Q: What does r2SCAN+D3(BJ) give for Pb2CGe [R3m] (remark: doubtful: it includes the strain energy of another functional's geometry)?
A: The energy of formation is 0.99 eV/atom.

Task: estimate the SevenNet-l3i5 (machine-learned potential) result for Pb2HfTiO6 [P4/mmm].
Answer: volume 13.5 Å³/atom

Q: What does DFT (PBE) give for InNaO [P4/mmm] (-1.5% biaxial strain in the (001) plane)?
A: The lattice constant a is 3.365 Å, the lattice constant c is 4.524 Å, the density is 4.985 g/cm³, the mean distance to the nearest neighbour is 2.301 Å, the shortest distance from O to its first shell of neighbours is 2.262 Å and the longest distance from O to its first shell of neighbours is 2.380 Å.

Q: What does PBE0@PBE give for Ca2SbPO6 [Fm-3m]?
A: The computed band gap is 3.72 eV.

Task: estimate the DFT (PBEsol) result for GeSiO4 [P2_1/c] (+2.25% strain along the [001] axis, no transverse cell relaxation).
Answer: hole mass (harmonic mean over directions) 1.299 m_e, energy relative to the unstrained cell 5.517 meV/atom and uniaxial stress, positive in tension 9.572 GPa

Q: What does DFT (PBE) give for LaYTa2O8 [P2] (+2.4% biaxial strain in the (001) plane, other dimensions held) (remark: doubtful: the k-points may have missed a band edge, or a crossing of bands)?
A: The mean electron mass is 2.07 m_e.

Q: What does DFT-LDA give for In4P3As [Amm2]?
A: The hole mass (harmonic mean over directions) is 0.080 m_e.

Task: estimate the PET-MAD-S 1.6 (machine-learned potential) result for NaLi2CuTiSe4 [P-42m] (-2% biaxial strain in the (001) plane).
Answer: volume 24.0 Å³/atom

Q: What does DFT (PBEsol) give for ScInO3 [R3c]?
A: The shear modulus (Hill average) is 70.33 GPa, the Young's modulus (Hill average) is 186.1 GPa, the elastic constant C11 is 293.9 GPa, the elastic constant C12 is 153.8 GPa and the elastic constant C13 is 119.0 GPa.

Experimentally, InTe (I4/mcm) has a band gap of 0.22 eV (polycrystal, optical absorption).
Task: estimate the HSE06@PBE result for InTe [P-6m2].
Answer: computed band gap 0.72 eV

Q: What does WC give for TaNb3C2N2 [Pmm2] (+1.5% biaxial strain in the (001) plane, other dimensions held)?
A: The computed band gap is 0.00 eV.

Q: What does revPBE+D3(BJ) give for Sn2CSiO8 [C2] ((100) plane strained biaxially by +3%)?
A: The computed smallest direct gap is 2.575 eV.